Simulation summary

Compound & Symmetry & measured & Functional & Result \\
\hline
Nb-Pt compound NbPt$_3$ & P2$_1$/m, No. 11 & b = 5.537 Å (on the paper's own axes) & hybrid DFT (HSE06) & cell length a 4.877 Å; b lattice parameter 5.548 Å; lattice parameter c 9.306 Å; interaxial angle β 100.74 ° \\
orthorhombic BaI$_2$ & - & a = 8.922, b = 5.304, c = 10.695 Å (diffraction, on the paper's own axes) & vdW-DF3-opt2 & cell length a 8.824 Å; b lattice parameter 5.234 Å; lattice parameter c 10.648 Å \\
bixbyite La$_2$O$_3$ & - & a = 11.3 Å (body-centred cubic) & r2SCAN+D3 & cell length a 11.347 Å \\
Lu$_5$Si$_3$ (lutetium silicide) & P6$_3$/mcm, No. 193 & a = 8.21, c = 6.14 Å (Mn5Si3 type) & HSEsol & cell length a 8.166 Å; lattice parameter c 6.105 Å \\
V$_6$O$_{13}$ (vanadium oxide) & C2/m, No. 12 & a = 11.922, b = 3.68, c = 10.138 Å (on the paper's own axes) & revPBE+D3 & cell length a 11.879 Å; b lattice parameter 3.670 Å; lattice parameter c 10.178 Å; interaxial angle β 100.74 ° \\
cubic KNbO$_3$ & - & a = 4.022 Å (cubic, phase above 435 C) & AM05 & cell length a 3.992 Å \\
iridarsenite (IrAs$_2$) & - & a = 6.055, b = 6.072, c = 6.159 Å (powder, on the paper's own axes) & vdW-DF-cx & cell length a 6.071 Å; b lattice parameter 6.089 Å; lattice parameter c 6.183 Å; interaxial angle β 113.21 ° \\
Mn$_2$O$_3$ (manganese oxide) & Pbca, No. 61 & a = 9.412, b = 9.418, c = 9.423 Å (diffraction, on the paper's own axes) & vdW-DF2 & cell length a 9.656 Å; b lattice parameter 9.657 Å; lattice parameter c 9.653 Å \\
RbAuCl4 & C2/c & b = 5.902 Å (crystal structure determination, on the paper's own axes) & revTPSS & cell length a 12.605 Å; b lattice parameter 6.080 Å; lattice parameter c 10.259 Å; interaxial angle β 101.45 ° \\
LiOH & P4/nmm, No. 129 & a = 3.56, c = 4.34 Å (tetragonal) & PBE0 & cell length a 3.524 Å; lattice parameter c 4.556 Å \\
orthorhombic Ag$_2$CrO$_4$ & - & a = 10.065, b = 7.013, c = 5.538 Å (powder X-ray diffraction, on the paper's own axes) & revTPSS & cell length a 10.043 Å; b lattice parameter 7.001 Å; lattice parameter c 5.430 Å \\
CuSe3Br & Pmna & a = 14.363, b = 4.488, c = 7.696 Å (diffraction, on the paper's own axes) & DFT (r2SCAN) & cell length a 14.393 Å; b lattice parameter 4.873 Å; lattice parameter c 7.541 Å \\
NbBr5 & P-1 & - & revPBE+D3 & cell length a 6.428 Å; b lattice parameter 7.029 Å; lattice parameter c 9.569 Å; α 108.98 °; interaxial angle β 90.86 °; γ 116.07 ° \\
Ca3Al2Si3O12 & Ia-3d & a = 11.82 Å (grossularite garnet) & DFT-PBE & cell length a 11.962 Å \\
CaMn2O4 & Pbcm & a = 3.127, b = 9.899, c = 9.627 Å (2 K, diffraction, on the paper's own axes) & DFT-PBE & cell length a 3.237 Å; b lattice parameter 10.041 Å; lattice parameter c 9.701 Å \\
defect chalcopyrite ZnGa$_2$S$_4$ & - & a = 5.274, c = 10.44 Å (thiogallate) & r2SCAN-L & cell length a 5.313 Å; lattice parameter c 10.402 Å \\